{"formula": "Fe2(SeO3)3 (iron(III) selenite)", "sg": "P63/m", "xc": "vdW-DF2", "E_f [eV/atom]": -1.05, "experiment": "Fe2(SeO3)3 (phase not stated): formation enthalpy = -1706.2 kJ/mol (298 K)"}
{"formula": "Co3Lu", "sg": "R-3m", "xc": "HSE06", "E_f [eV/atom]": -0.10}
{"formula": "BeI2 (beryllium diiodide)", "sg": "I41/acd", "xc": "MACE-MPA-0 (a learned potential that was trained on PBE), at its own relaxed structure and not DFT's", "E_f [eV/atom]": -0.57, "experiment": "BeI2 (phase not stated): formation enthalpy = -192.5 kJ/mol (298.15 K)"}
{"formula": "AlN (aluminium nitride)", "xc": "HSE06+D3", "static dielectric constant": 8.0, "experiment": "static permittivity = 8.5 (hexagonal)"}
{"formula": "double perovskite cesium sodium iron chloride", "sg": "Fm-3m", "xc": "HSE06+D3", "theoretical direct gap E_g^dir [eV]": 3.15, "experiment": "optical gap = 2.1 eV (roughly, at room temperature, by optical absorption and photoluminescence, on a single crystal)"}
{"formula": "CuMnO2", "sg": "C2/m", "xc": "revPBE+D3", "remark": "in its own antiferromagnetic order", "magnetic moment per atom [μ_B/atom]": 0.00}
{"formula": "VOCl", "sg": "Pmmn", "xc": "LAK", "E_f [eV/atom]": -2.34, "experiment": "formation enthalpy = -144 kcal/mol (298 K)"}
{"formula": "cubic barium difluoride", "xc": "BEEF-vdW", "compression modulus [GPa]": 49, "experiment": "bulk modulus = 55.52 GPa (fluorite, single crystal, 295 K, adiabatic, from single-crystal constants, ultrasonic pulse)"}